At the DFT (PBEsol) level, BaClLuO$_{2}$ [P4mm, No. 99] shows a volume of 21.7 Å³ per atom.
At the r2SCAN+rVV10 level, HfNbTe$_{6}$Zr [P3m1, No. 156] (-0.8% biaxial strain in the (0001) plane) shows a lowest optical phonon at the zone centre (negative if imaginary) of 19.87 cm⁻¹.
At the HSE03 level, ordered Ba$_{0.5}$Sr$_{0.5}$PbO$_{2}$ [P4/mmm, No. 123] shows a volume of 18.4 Å³ per atom.
At the rVV10 level, ordered Sn$_{0.875}$Ge$_{0.125}$AsSe [P2, No. 3] (at 3 GPa) shows a volume of 27.2 Å³ per atom.
At the DFT (PBEsol) level, AtCd$_{2}$P [I$\bar{4}$2d, No. 122] shows a formation energy of -0.26 eV per atom.
According to rev-vdW-DF2, HfPd$_{5}$ [Cmmm, No. 65] has a formation energy of -0.64 eV per atom.
According to DFT (PBEsol), Al$_{3}$CdGe$_{2}$Y$_{3}$ [P$\bar{6}$2m, No. 189] has a lowest optical phonon at the zone centre (negative if imaginary) of 87.06 cm⁻¹, a resistivity from phonons at 300 K (in the basal plane) of 59.78 μΩ cm, a resistivity from phonons at 300 K (along c) of 95.28 μΩ cm, an electron-phonon coupling constant λ of 0.432 and an electrons' mean free path at 300 K of 4.757 nm.
At the MACE-MPA-0 (machine-learned potential) level, AlCu$_{2}$Pt [I$\bar{4}$m2, No. 119] shows a lowest optical phonon at the zone centre (negative if imaginary) of 95.28 cm⁻¹.
According to GW (G0W0 from r2SCAN), AlBGa$_{2}$P$_{4}$ [P$\bar{4}$2m, No. 111] (on the lattice of Ga2AlBAs4) has a calculated smallest direct gap of 2.053 eV.
According to r2SCAN meta-GGA, CGe2Si5 [I-42m] has a lowest optical phonon at the zone centre (negative if imaginary) of 157.9 cm⁻¹.
At the DFT (PBEsol) level, Na$_{8}$OSe$_{3}$ [Pm$\bar{3}$m, No. 221] shows a mean electronic relative permittivity of 3.987, a long-wavelength refractive index (mean over directions) of 1.997 and a birefringence (extraordinary less ordinary index) of 0.000.
According to r2SCAN+rVV10, TaNbMn [Imma] has a density of states within about 0.2 eV of the Fermi level of 0.725 states/eV per atom, a spin polarisation near the Fermi level of 46.40 % and a largest spin moment on one atom of 2.171 μB.
At the PET-OMat-S+D3(BJ) (machine-learned potential) level, Cs$_{3}$HTe [Pm$\bar{3}$m, No. 221] shows a formation energy of -0.73 eV per atom.
At the DFT (PBEsol) level, Ni5ZnSe [P4/mmm] shows a volume of 11.8 Å³ per atom.
At the OFR2 level, Br$_{4}$Cu$_{2}$Zn [P$\bar{4}$2m, No. 111] shows a volume of 24.3 Å³ per atom.
At the DFT (PBEsol) level, ordered Al$_{0.5}$Ga$_{0.5}$O [Imm2, No. 44] shows a static dielectric constant of 10.8.
According to r2SCAN meta-GGA, SnSi2C [R3m] has a highest zone-centre vibration of the computed cell of 723.0 cm⁻¹.
At the r2SCANh level, 1T-hafnium disulfide shows a calculated band gap of 1.90 eV. When it is measured, the band gap is 1.9 eV.
According to AM05, PtTa$_{2}$W [P4/mmm, No. 123] (on the lattice of WMo2Pt) (remark: doubtful) has a mean Fermi velocity of 4.637 10⁵ m/s.
At the DFT (PBEsol) level, Ga$_{2}$NP [P3m1, No. 156] (+2.4% biaxial strain in the (10-10) plane, other dimensions held) shows a Drude plasma energy (mean over directions) of 1.883 eV, a resistivity times mean free path, ρλ (mean over directions) of 68.12 10⁻¹⁶ Ω m², an energy relative to the unstrained cell of 14.36 meV/atom and a mean in-plane stress, positive in tension of 5.841 GPa.
According to DFT (PBEsol), CaLaLiS$_{3}$ [C2/m, No. 12] has a bulk modulus of 52 GPa.
At the DFT (PBEsol) level, CoPt [Pmma, No. 51] shows a volume of 13.0 Å³ per atom. In the lab, CoPt (P4/mmm) shows a volume of 13.34 Å³/atom (diffraction).
According to r2SCAN-L, Ti4AlC2S [P-6m2] has a density of states within about 0.2 eV of the Fermi level of 0.295 states/eV per atom.
According to r2SCAN meta-GGA, CuRu$_{2}$Sc$_{3}$ [P4/mmm, No. 123] (on the lattice of Ti3Ru2Cu) has a resistivity from phonons at 300 K (in the basal plane) of 7.986 μΩ cm, a resistivity from phonons at 300 K (along c) of 6.648 μΩ cm, an electron-phonon coupling constant λ of 0.217 and an electrons' mean free path at 300 K of 15.23 nm.
At the DFT (PBEsol) level, HgMgYZn$_{2}$ [I$\bar{4}$m2, No. 119] shows a formation energy of -0.33 eV per atom.
At the HSE06+D3(BJ) level, MoS$_{4}$Se$_{2}$Ti$_{2}$ [P$\bar{6}$m2, No. 187] shows a volume of 18.8 Å³ per atom.
At the DFT (PBEsol) level, CdHgZn2S4 [R3m] (-4.5% uniaxial strain along [11-20], other dimensions held) shows an energy relative to the unstrained cell of 14.29 meV/atom and a uniaxial stress, positive in tension of -4.706 GPa.
According to vdW-DF2, BrTeY [P4/nmm, No. 129] has a bulk modulus of 50 GPa.
At the MS1 level, As$_{2}$HfNbSi$_{2}$ [P4mm, No. 99] shows a volume of 16.7 Å³ per atom.
At the r2SCAN meta-GGA level, AlCu [Pm$\bar{3}$m, No. 221] (+0.8% biaxial strain in the (001) plane) (remark: doubtful: the k-mesh, or the interpolation on it, may be too coarse) shows a volume of 12.8 Å³ per atom. In the lab, unstrained AlCu (C2/m) shows a volume of 14.03 Å³/atom (diffraction).
According to HISS, BIn$_{3}$N$_{3}$P [P3m1, No. 156] (-1% biaxial strain in the (11-20) plane) has a calculated smallest direct gap of 0.783 eV, an energy relative to the unstrained cell of 3.042 meV/atom and a mean in-plane stress, positive in tension of -3.393 GPa.
According to DFT (PBEsol), AuHfInIr [F$\bar{4}$3m, No. 216] has a volume of 17.8 Å³ per atom.